Calculated properties

At the HSE06+D3 level, PdCl₂ (No. 12) shows a calculated bandgap energy of 2.3 eV.
According to DD-RSH-CAM, Al₂BeS₄ (No. 62) has a calculated bandgap energy of 4.3 eV.
According to r2SCAN+rVV10, UV2O6 (P-31m) has a calculated bandgap energy of 0.0 eV.
According to DFT (r2SCAN), Fe₄NbAs₂ (No. 136) has a calculated bandgap energy of 0.0 eV.
According to hybrid DFT (HSE06), Rb₃SBr (No. 161) has a calculated bandgap energy of 2.4 eV.
At the hybrid DFT (HSE06) level, MnCN₂ (No. 58) shows a calculated bandgap energy of 3.1 eV. Experimentally, MnCN2 (R-3m) has a band gap of 3.4 eV (powder, 295 K, N K-edge X-ray emission and absorption).
At the hybrid DFT (HSE06) level, Hg2As3I (C2/c) shows a calculated bandgap energy of 1.4 eV.
At the DFT (r2SCAN) level, ZrNaSb (No. 129) shows a calculated bandgap energy of 0.0 eV.